First-principles data

Crystal, Symmetry, System, Method, Remark, Result, experiment
Rh2S3, R-3c, -, HSE, -, calculated energy gap 1.25 eV, "Rh2S3 (Pbcn): band gap = 0.8 eV (300 K, thermal activation)"
Sr3NiPd8, R3m, -, r²SCAN, -, bulk modulus K 100 GPa, -
Ta7B2, Pmc21, spin-paired calculation, r²SCAN, -, calculated energy gap 0.00 eV, -
Cu4GeO6, C222, -, r2SCAN+U, -, enthalpy of formation -1.05 eV atom⁻¹, -
CoGaSb2, Cmcm, -, r2SCAN+rVV10, the magnetic order is undecided, net magnetization 0.21 Bohr magnetons per atom, -
Sr2FeTaO6, P21/c, -, spin-polarised G0W0 from r2SCAN (with r2SCAN+U's spin-orbit coupling added), -, "conduction band edge spin splitting (r2SCAN+G0W0 with SOC) 0.00 eV; fundamental gap from one-shot GW on top of r2SCAN with SOC included 3.18 eV; energy of the lowest unoccupied d level above the conduction band minimum (G0W0 on r2SCAN, with SOC) 0.00 eV", -
TiMo2In, Fm-3m, -, r²SCAN, -, largest local moment 0.77 μB; saturation magnetic polarisation Js 0.39 T; unsigned degree of spin polarisation at EF 29 %; ferromagnetic stabilization energy relative to the lowest competing magnetic order 9 meV per magnetic atom, -
CuZn, P213, (201) surface, r²SCAN, -, surface energy σ 1.28 J/m2, -
Na2BaBeI6, Cmc21, -, HSE, -, calculated energy gap 4.42 eV, -
Ge2O3(TeO3), P31m, -, AFQMC on cohesion (against r2SCAN), -, AFQMC correction to E_coh -0.01 eV atom⁻¹, -
AgAu(OH)2, Pca21, -, r2SCAN+rVV10, -, average volume per atom 11.6 Å^3/atom, -
LiFeO2, P41212, -, r2SCAN+U, -, calculated Eg (direct) 3.57 eV, -
SrMnWO6, F-43m, -, r2SCAN+U, -, saturation magnetic polarisation Js 0.00 T, -
GeTe, R3m, (0001) surface, r2SCAN+rVV10, -, surface energy σ 0.14 J/m2, -
KAuTe, Pmma, -, r2SCAN+rVV10, -, enthalpy of formation -0.72 eV atom⁻¹, -
Sc2FeCoRu2Sb2, P-4m2, -, r²SCAN, -, density ρ 8.79 g cm⁻³; energy relative to competing phases 241 meV atom⁻¹; atomisation energy per atom 4.81 eV atom⁻¹; density of states at the Fermi energy 0.21 per eV per atom, -